Computed values

Task: estimate the r2SCAN+rVV10 result for TaKSe3 [No. 221].
Answer: bulk modulus 75 GPa

Q: What does PET-OMAD-S (machine-learned potential) give for SrCd2Sb2 [P-3m1]?
A: The volume is 29.6 Å³/atom.
As measured, it has a volume of 30.04 Å³/atom (diffraction).